DFT results

With DFT (PBE), we obtain for the (100) face of rutile GeO2 (thickness t = 20.1 Å) an ionization energy of 8.19 eV.
With DFT (PBEsol), we obtain for the (100) face of Al2PAs (Pmn21) (thickness t = 3.9 Å) an ionization energy of 5.86 eV.
Calculations on the (100) face of InGaSb2 (Pmn21) (thickness t = 8.8 Å) with DFT-LDA yield an ionization energy of 4.97 eV.
Calculations on an ultrathin sheet of alpha-GeS (3-layer slab) with rev-vdW-DF2 yield an ionization energy of 5.10 eV. Measurements on GeS (orthorhombic layered, Pnma) find an ionisation energy of 5.74 eV (XPS).
With HSE06 hybrid DFT, we obtain for an ultrathin sheet of AlBP2 an ionization energy of 5.65 eV.
Calculations on the (110) surface of B2 KCl (Pm-3m) (10.9 Å film) with DFT (PBEsol) yield an ionization energy of 5.58 eV. In the lab, KCl (Fm-3m) shows an ionisation energy of 8.72 eV (photoelectric threshold).
With HSE06@PBE, we obtain for an ultrathin sheet of MoW3S4Se4 (remark: doubtful) an ionization energy of 5.99 eV.
With DFT (PBEsol), we obtain for the (110) face of zinc-blende CdTe (thickness t = 7.0 Å) an ionization energy of 5.24 eV. As measured, it has an ionisation energy of 5.78 eV ((110) face, photothreshold).
With DFT-LDA, we obtain for an ultrathin sheet of In3Ga3Se4Te2 (Cm) (1L nanosheet) (remark: doubtful) an ionization energy of 5.87 eV.
Calculations on the (110) face of zinc-blende SiGe (7.9 Å layer with hydrogen surface passivation) with PW91+SOC yield an ionization energy of 4.61 eV.
Calculations on the (11-20) face of CdHgS2 (P3m1) (thickness t = 4.2 Å) with PW91 yield an ionization energy of 6.06 eV.
With DFT (PBEsol), we obtain for the (010) face of SrSO3 (P21/m) (thickness t = 10.5 Å) an ionization energy of 5.85 eV.
Calculations on the (100) face of Al6P3As2Sb (C2) (thickness t = 6.0 Å) with LAK yield an ionization energy of 5.46 eV.
Calculations on a sheet of InGaSe2 (P63mc) (1 layer) with HSE06@PBE (remark: doubtful) yield an ionization energy of 6.33 eV.
Calculations on the (11-20) surface of wurtzite AlP (P63mc) (11.7 Å film) with PBEsol+D3(BJ) yield an ionization energy of 5.77 eV.
Calculations on the (111) surface of antifluorite Mg2Sn (Fm-3m) (11.8 Å film) with DFT-LDA yield an ionization energy of 3.64 eV.
With DFT (PBE), we obtain for the (100) surface of rutile-type ZrO2 (P42/mnm) (4.9 Å film) an ionization energy of 7.58 eV.
Calculations on the (11-20) face of CdHgSeTe (P3m1) (thickness t = 8.8 Å) with r2SCAN meta-GGA yield an ionization energy of 5.63 eV.
Calculations on the (10-10) surface of wurtzite BeO (P63mc) (9.3 Å film) with PBE0@PBE yield an ionization energy of 8.79 eV.
With PBE+D3, we obtain for the (10-11) face of A-La2O3 (thickness t = 8.9 Å) an ionization energy of 2.16 eV.
With DFT (PBEsol), we obtain for the (111) face of Si-I (12.5 Å layer with hydrogen surface passivation) an ionization energy of 4.73 eV.
With DFT-LDA, we obtain for the (010) face of In2Al2N3As (Cm) (thickness t = 5.3 Å) an ionization energy of 5.27 eV.
With DFT (PBEsol), we obtain for the (001) face of HfZrO4 (P21) (thickness t = 5.3 Å) an ionization energy of 3.79 eV.
With optB88-vdW, we obtain for the (11-20) face of AuGaTe2 (P3m1) (thickness t = 4.4 Å) an ionization energy of 5.40 eV.